1. perovskite SrVO₃, applied [110]–[001] shear of +4.5%: r2SCAN meta-GGA total magnetic moment per atom 0.20 Bohr magnetons per atom
2. RuFe₂ZnC (space group P4/mmm): r2SCAN meta-GGA D(E) averaged from about 0.2 eV below to about 0.2 eV above EF 0.679 states/eV per atom, spin polarization near EF -47.61 %, largest single-site spin moment (m_max) 2.432 μB
3. WTa (space group Cmme), on the lattice of WMo: SCAN (remark: doubtful) average vF 6.533 10⁵ m/s
4. beta-O (space group R-3m): HISS largest single-site spin moment (m_max) 0.659 μB
5. Cu₂BiMnSe₄ (space group I4̄2m): HSE06 hybrid DFT total magnetic moment per atom 0.50 Bohr magnetons per atom
6. TlCrO2Cl2 (space group Pmm2), spins alternating (010) planes: PBE0 total magnetic moment per atom 0.00 Bohr magnetons per atom
7. MgPb₃TeS₂Se (space group P1), at a pressure of 1 GPa: DFT (PBEsol) (remark: doubtful: the gap is so narrow that the bands may be inverted) conduction-band effective mass 0.22 mₑ
8. CaNiCoC2 (space group I-4m2): DFT-LDA volume 10.9 Å³ per atom
9. CaSc₂FeSe₆ (space group R3̄): WC total magnetic moment per atom 0.36 Bohr magnetons per atom
10. HfPt₂Al (space group Fm3̄m): HSE12s calculated band gap 0.00 eV
11. CsCl-type BaS, at a pressure of 1.5 GPa: HLE17 conduction-band effective mass 0.46 mₑ
12. Ti₂ZrO₆ (space group P3̄m1): MACE-MPA-0 (machine-learned potential) enthalpy of formation -3.09 eV atom⁻¹
13. Ti₂CrZn (space group P4/mmm): DFT (PBEsol) wavenumber of the lowest-lying optical phonon at the Brillouin zone centre (negative if imaginary) 164.0 cm-1
14. Mn₂IrCo₂PdAl₂ (space group P4mm): r2SCAN meta-GGA (remark: doubtful: it includes the strain energy of another functional's geometry) total-energy difference E − E(ordered P4̄m2) 38.59 meV/atom
15. Pt₅CuAl₄ (space group P4/mmm): LAK (remark: doubtful: it includes the strain energy of another functional's geometry) enthalpy of formation -0.86 eV atom⁻¹
16. Li₄YSc₃Te₈ (space group C2/m): MS1 conduction-band effective mass 0.42 mₑ
17. BaVMnP₂ (space group I4̄m2): r2SCAN meta-GGA (remark: doubtful) νH 0.255, longitudinal sound speed in the polycrystalline material 4.931 km s⁻¹, S-wave velocity of the polycrystalline material 2.829 km s⁻¹, Debye characteristic temperature from elastic data 341.4 K
18. ordered In₀.₈Al₀.₂As₀.₈Sb₀.₂ (space group Imm2): HSE06 hybrid DFT calculated band gap 0.58 eV
19. In4AlP3Bi2 (space group I-4m2): MACE-MPA-0 (machine-learned potential) wavenumber of the lowest-lying optical phonon at the Brillouin zone centre (negative if imaginary) 38.11 cm-1
20. ScCoAlGa (space group Cmc2₁): PET-OMat-S (machine-learned potential) Hill-averaged shear modulus GH 43.86 GPa, Young's modulus (Voigt–Reuss–Hill average) 115.5 GPa, νH 0.316, longitudinal sound speed in the polycrystalline material 5.556 km s⁻¹, S-wave velocity of the polycrystalline material 2.880 km s⁻¹, Debye characteristic temperature from elastic data 382.9 K
21. Au₄Ag₂Sn₃ (space group C2/m): DFT (PBEsol) density ρ 12.76 g cm⁻³, mean NN distance 2.781 Å, lattice parameter a 9.141 Å, b 3.433 Å, cell parameter along the c axis 11.53 Å, β angle of the conventional unit cell 101.9 degrees
22. TiSiC₂ (space group P6₃mc), [112̄0] axis strained by +1.5%, remaining dimensions unchanged: r2SCAN meta-GGA mean NN distance 1.935 Å, distance from titanium to the closest atom in its first coordination shell 2.003 Å, longest Ti bond length in the first coordination shell 2.083 Å
23. Co₂NiAl₂ (space group R3m): HSE12 calculated band gap 0.00 eV
24. LaGa₂ (space group P6/mmm), +1% uniaxial strain parallel to [11̄00]: HSE06 hybrid DFT volume 24.1 Å³ per atom; vs observed: unstrained LaGa2 (P6/mmm): volume 23.79 Å³/atom (diffraction)
25. Co₃PdPt₂ (space group Amm2): EAM (force field) wavenumber of the lowest-lying optical phonon at the Brillouin zone centre (negative if imaginary) 56.33 cm-1
26. RhIn₂ (space group I4/mcm): RPA@r²SCAN enthalpy of formation -0.39 eV atom⁻¹
27. Ag₂CdGeSe₃Te (space group Cm): PBEsol+D3 (remark: doubtful: it includes the strain energy of another functional's geometry) enthalpy of formation -0.17 eV atom⁻¹
28. CrRh₄ (space group I4/m), (001) biaxial strain, ε = -2%: r2SCAN meta-GGA lattice parameter a 5.875 Å, cell parameter along the c axis 3.883 Å, density ρ 11.49 g cm⁻³, mean NN distance 2.609 Å, distance from chromium to the closest atom in its first coordination shell 2.609 Å, longest Cr bond length in the first coordination shell 2.694 Å
29. Au2InGaSe2Te2 (space group C2): r2SCAN meta-GGA (remark: without LO-TO splitting) highest Γ-point phonon frequency 234 cm-1
30. ordered PbSnSe₀.₅S₁.₅ (space group I4/mmm): PET-MAD-S 1.6 (machine-learned potential) (remark: without LO-TO splitting) highest Γ-point phonon frequency 201 cm-1
31. tetragonal PbBi₂Ta₂O₉: DFT (PBEsol) volume 13.4 Å³ per atom
32. TiWMn₄ (space group F4̄3m): DFT-LDA D(E) averaged from about 0.2 eV below to about 0.2 eV above EF 1.618 states/eV per atom